Calculated properties

PW91 gives Ge$_{5}$Si$_{7}$ (No. 156) a direction-averaged hole mass m$_{h}$ (harmonic mean) of 0.177 m_e.

PBE+D4 gives a 2D sheet of antimony sulfide (uniaxial Δa/a$_{0}$ = +0.8%, with a the shortest lattice vector) a computed energy gap of 0.7 eV.

MACE-MPA-0 (machine-learned potential) predicts that HgSnS$_{2}$ (No. 187) (remark: doubtful: it includes the strain energy of another functional's geometry) has a ΔE$_{f}$ of -0.1 eV atom⁻¹.

Measurements on MgO (phase not stated) find a band gap of 7.8 eV (bulk value, approximate). HSE06@PBE predicts that MgO (P42/mnm) has a computed energy gap of 4.9 eV.

LDA gives Ge$_{2}$SiN$_{4}$ (No. 11) (under biaxial strain of +2.4% in the (001) plane, other dimensions fixed) (remark: doubtful) a strain energy of 19.61 meV per atom.

BLYP predicts that Cs$_{2}$HfVBr$_{6}$ (No. 164) has an electronic DOS in a window of about ±0.2 eV centered on the Fermi energy of 0.359 states/eV per atom, a spin polarisation near the Fermi level of -94.37 % and a largest local magnetic moment (spin contribution) of 1.635 μB.

PBEsol gives cubic antiperovskite Sr$_{3}$NP a Voigt-Reuss-Hill Poisson ratio ν$_{VRH}$ of 0.186, a polycrystalline longitudinal sound velocity of 5.221 km s⁻¹, a shear sound speed (polycrystalline) of 3.242 km s⁻¹ and a Debye temperature from elastic wave velocities of 362.8 K.

r2SCAN+rVV10 predicts that AuCl (P42/ncm) has a volume per atom of 24 Å3/atom.

Experimentally, CsHgBr3 (Pm-3m) has a volume of 38.42 Å³/atom (diffraction). PBE predicts that CsHgBr$_{3}$ (No. 221) has a volume per atom of 37 Å3/atom.

r2SCAN predicts that MnNbC$_{2}$ (No. 38) has an electronic DOS in a window of about ±0.2 eV centered on the Fermi energy of 0.577 states/eV per atom, an average band velocity magnitude at E$_{F}$ of 3.758 10⁵ m/s, a spin polarisation near the Fermi level of -18.91 % and a largest local magnetic moment (spin contribution) of 2.768 μB.

PBE gives spinel tin(IV) nitride (remark: doubtful) a direction-averaged hole mass m$_{h}$ (harmonic mean) of 0.836 m_e.

PBE+D3(BJ) predicts that ordered Hf$_{0.6}$Zr$_{0.4}$Se$_{2}$ (No. 164) (ε$_{biax}$ = +1% in the (0001) plane) has a lowest ω$_{opt}$(Γ) (< 0 if imaginary) of 14.15 cm^-1.

PBEsol gives Ti$_{5}$Nb$_{5}$Ge$_{6}$ (No. 38) a volume per atom of 16 Å3/atom.

PET-OMat-S (machine-learned potential) gives Co$_{4}$VZrSi$_{4}$ (No. 12) a bulk modulus of 179 GPa.

PET-OMAD-S (machine-learned potential) gives TaNbW2 (C2/m) (C2/m order with 67% unlike pairs) a bulk modulus of 224 GPa.

In the lab, GeO2 (P42/mnm) at ambient pressure shows a volume of 9.26 Å³/atom (diffraction). CHGNet 0.3.0+D3(BJ) (machine-learned potential) predicts that germania (No. 205) (P = 3 GPa) has a volume per atom of 9 Å3/atom.

When Si (Ia-3) is measured, the bulk modulus is 117 GPa (Si-III (bc8), pressure derivative fixed at 5, compression). LDA predicts that BC8 silicon has a bulk modulus of 92 GPa.

PBE+D3(BJ) gives ordered GaTe$_{0.5}$Se$_{0.5}$ (No. 187) (uniaxial strain ε = +1.6% along [1$\bar{1}$00]) a volume per atom of 27 Å3/atom.

PET-OMat-S+D3(BJ) (machine-learned potential) gives tungsten disulphide (No. 194) (under biaxial strain of +2% in the (0001) plane, other dimensions fixed) a strain energy of 11.86 meV per atom and a mean in-plane stress σ$_{∥}$ (positive = tensile) of 5.214 GPa.

PBEsol predicts that ZnSbBiS (P4/nmm) (at 3 GPa) has a volume per atom of 22 Å3/atom.

PBE predicts that ordered In$_{0.2}$Ga$_{0.6}$Al$_{0.2}$Sb (No. 160) (ε$_{biax}$ = -2% in the (0001) plane) has a strain energy of 8.249 meV per atom and a mean in-plane stress σ$_{∥}$ (positive = tensile) of -2.117 GPa.

r2SCAN+D3(BJ) gives VPtS$_{4}$ (No. 10) (P = 1 GPa) a magnetic moment of 0.2 Bohr magnetons per atom.

WC predicts that Sc$_{5}$PtSb$_{3}$ (No. 193) has an electronic DOS in a window of about ±0.4 eV centered on the Fermi energy of 0.930 states/eV per atom.

PBEsol predicts that AgCu$_{5}$Sn$_{2}$ (No. 38) has a volume per atom of 15 Å3/atom.

MACE-MPA-0 (machine-learned potential) predicts that CuPt-ordered In$_{0.5}$Ga$_{0.5}$Sb (No. 160) has a bulk modulus of 45 GPa.

AM05 gives ordered Hg$_{0.75}$Zn$_{0.25}$Se$_{0.5}$Te$_{0.25}$S$_{0.25}$ (No. 6) (under biaxial strain of +2% in the (001) plane, other dimensions fixed) a strain energy of 7.614 meV per atom and a mean in-plane stress σ$_{∥}$ (positive = tensile) of 2.042 GPa.

r2SCAN predicts that LiSbS2 (P3m1) has a direction-averaged hole mass m$_{h}$ (harmonic mean) of 0.167 m_e.

r2SCAN predicts that AlNbRu$_{6}$ (No. 123) (ε$_{biax}$ = +3.6% in the (001) plane) has a lattice constant a of 3.999 Å, a lattice constant c of 7.191 Å, a crystallographic density D$_{x}$ of 10.49 g/cm^3, an average nearest-neighbor distance ⟨d$_{NN}$⟩ of 2.662 Å, a minimum first-shell coordination distance d$_{min}$ of Nb of 2.745 Å and a largest Nb–ligand distance in the first coordination shell of 2.828 Å.

PBE predicts that TiMo$_{2}$Al (No. 225) (same cell size and shape as TiRu$_{2}$Al) has an electronic DOS in a window of about ±0.2 eV centered on the Fermi energy of 1.301 states/eV per atom and an average band velocity magnitude at E$_{F}$ of 3.399 10⁵ m/s.

HSE06 predicts that Mg$_{4}$CuGaO$_{6}$ (No. 10) (P = 8 GPa) has a computed energy gap of 2.3 eV.

PBEsol gives SnGe$_{2}$S$_{3}$ (No. 156) a bulk modulus of 52 GPa.

PBEsol predicts that GaAlBP$_{3}$ (No. 20) (sheared by +4.5% between the [010] and [001] axes) has a computed energy gap of 1.0 eV.